DFT results

formula  space group  system  method  remark  result  expt.
CsRbNaAlH6  F-43m  -0.5% biaxial strain in the (001) plane  SCAN  -  V/N 15 Å3/atom  -
Ca₂IrH₅  #107  fixed Sr₂IrH₅ cell  hybrid DFT (HSE06)  without LO-TO splitting  highest optical phonon frequency at Γ 1995 1/cm  -
B2S2O9  C2  -  HSE06+D3(BJ)  -  E_f -1.7 eV/atom  -
Ba₄Zr₃PbO₁₂  #229  -1.6% axial strain in the [111] direction  hybrid DFT (HSE06)  without LO-TO splitting  highest optical phonon frequency at Γ 780 1/cm  -
SrZnC₂N₄  #63  -  DFT (r2SCAN)  -  E_f -0.6 eV/atom  -
ordered Ga₀.₈Al₀.₂As  #82  -  DFT (r2SCAN)  -  m_e* 0.07 m₀  -
ScRhSe  F-43m  -  DFT (PBEsol)  -  shear modulus (VRH average) 40.53 GPa; Young's modulus (Voigt–Reuss–Hill average) 109.9 GPa; elastic stiffness coefficient c11 171.9 GPa; elastic stiffness coefficient c12 105.0 GPa; elastic stiffness coefficient c44 46.07 GPa; polycrystalline Poisson's ratio ν (Hill average) 0.356  -
Mg₂GeSiAs₄  #82  -  AK13  -  mean high-frequency relative permittivity 7.893; directionally averaged long-wavelength refractive index 2.809  -
MgCaO₂  #166  ε_biax = -0.8% in the (0001) plane  rigid-ion Morse (force field)  -  strain energy 1.129 meV atom⁻¹; average in-plane stress (σ_xx + σ_yy)/2 (tensile > 0) -1.965 GPa  -
RhPSe  #198  -  DFT (r2SCAN)  -  E_f -0.7 eV/atom  -
L1₁-ordered PtCu  -  under 3 GPa  TM  -  V/N 13 Å3/atom  -
CoPS  #198  -  LDA+U  -  mean high-frequency relative permittivity 17.76; directionally averaged long-wavelength refractive index 4.214; n_e − n_o 0.000  -
PbSnS₂  #11  -  r2SCAN+rVV10+SOC  doubtful: it includes the strain energy of another functional's geometry  E_f -0.6 eV/atom  -
MnGa₂Se₄  #82  -3.6% biaxial strain in (001), no Poisson relaxation  B3LYP  without LO-TO splitting  highest optical phonon frequency at Γ 253 1/cm  unstrained MnGa2Se4 (I-4): highest zone-centre phonon = 255.3 cm⁻¹ (single crystal, 295 K, polarised Raman)
BaMg₂InGa  #42  -  HISS  -  computed band gap E_g 0.0 eV  -
CaN₆  #70  -  DFT (LDA)  -  computed band gap E_g 3.2 eV  -